DFT results

vdW-DF-C09 gives trigonal AuCo3In4 in P3m1 (remark: doubtful: it includes the strain energy of another functional's geometry) an energy of formation of 0.32 eV/atom.

DFT-PBEsol predicts that trigonal Nb5ZrN6 in P-3m1 (remark: doubtful: it includes the strain energy of another functional's geometry) has an energy of formation of -1.36 eV/atom.

DFT-PBE gives zincblende NbN an energy of formation of -0.71 eV/atom. In the lab, NbN (phase not stated) shows a formation enthalpy of -236.4 kJ/mol (298.15 K).

DFT (LDA) predicts that orthorhombic PtCoB2 in Pmn21 (remark: doubtful: it includes the strain energy of another functional's geometry) has an energy of formation of -0.26 eV/atom.

SevenNet-0 (machine-learned potential) predicts that tetragonal RuIr in P4/mmm has an energy of formation of -0.03 eV/atom.

DFT-PBE gives orthorhombic VTa2Si6 in Fmmm an energy of formation of -0.38 eV/atom.

rev-vdW-DF2 gives trigonal TiSi5C6 in P3m1 (remark: doubtful: it includes the strain energy of another functional's geometry) an energy of formation of -0.23 eV/atom.

PBE+D3(BJ) gives gamma-InSe an energy of formation of -0.48 eV/atom. Experiment gives it a formation enthalpy of -118 kJ/mol (at 298 K).

DFT-r2SCAN predicts that trigonal CrBr2 in P-3m1 (remark: doubtful: it includes the strain energy of another functional's geometry) has an energy of formation of -1.06 eV/atom. When CrBr2 (monoclinic, C2/m) is measured, the formation enthalpy is -72.2 kcal/mol (298 K).

DFT-PBEsol gives tetragonal In4PSb3 in P-4m2 an energy of formation of -0.08 eV/atom.

PET-OMAD-S (machine-learned potential) gives orthorhombic WVN2 in Pmm2 an energy of formation of -0.93 eV/atom.

DFT-r2SCAN gives monoclinic MgCdZn2O4 in C2 (C2 site ordering) an energy of formation of -1.82 eV/atom.

DFT-PBE gives rhombohedral TiRhAl2 in R-3m an energy of formation of -0.43 eV/atom.

DFT-PBEsol gives orthorhombic Pb2Mg2SeTe3 in Pmmm an energy of formation of -0.59 eV/atom.

PET-MAD-S 1.6 (machine-learned potential) gives monoclinic NbTi3Si4 in Pm an energy of formation of -0.78 eV/atom.

DFT (LDA) gives cubic Li2MgPb in Fm-3m (remark: doubtful: it includes the strain energy of another functional's geometry) an energy of formation of -0.33 eV/atom.

DFT-r2SCAN predicts that antiperovskite Ca3PbO in Pm-3m has an energy of formation of -1.78 eV/atom.

MACE-MPA-0 (machine-learned potential) gives CoAgCu3 in Imm2 an energy of formation of 0.20 eV/atom.

PET-MAD-S 1.6 (machine-learned potential) predicts that GaP in P-6m2 has an energy of formation of 0.14 eV/atom. Experimentally, GaP (cubic, F-43m) has a formation enthalpy of -102.5 kJ/mol (298 K).

DFT-PBEsol predicts that tetragonal Cs2FeCl4 in I4/mmm has an energy of formation of -1.50 eV/atom.

DFT-PBEsol predicts that tetragonal ScSbO4 in I-4 has an energy of formation of -2.09 eV/atom.

DFT-PBEsol gives ZrHfSi2 in Pmmm an energy of formation of -0.59 eV/atom.

DFT-PBEsol gives monoclinic CdHgS2 in Cm an energy of formation of -0.40 eV/atom.

DFT-PBEsol gives trigonal FeMo2 in P-3m1 (67% unlike-species pairs, P-3m1 ordering) an energy of formation of 0.14 eV/atom.

PET-MAD-S 1.6 (machine-learned potential) predicts that RuCuAl4 in Cmmm has an energy of formation of -0.36 eV/atom.

r2SCAN+rVV10 predicts that tetragonal Pb3S2Te in I4/mmm has an energy of formation of -0.59 eV/atom.

DFT-PBE predicts that hexagonal Co2Ge has an energy of formation of -0.09 eV/atom.

DFT-r2SCAN predicts that orthorhombic Ni2GeO4F2 in Pnma has an energy of formation of -1.56 eV/atom.

DFT-r2SCAN predicts that tetragonal MgAlSi in P4/nmm has an energy of formation of 0.00 eV/atom.

DFT-PBE gives alpha-NaCoO2 an energy of formation of -1.30 eV/atom.

SevenNet-l3i5 (machine-learned potential) predicts that tetragonal Co2Cu3Al5 in P4/mmm has an energy of formation of -0.39 eV/atom.

PBE+D3(BJ) gives trigonal In4Te2SeS in P3m1 an energy of formation of -0.38 eV/atom.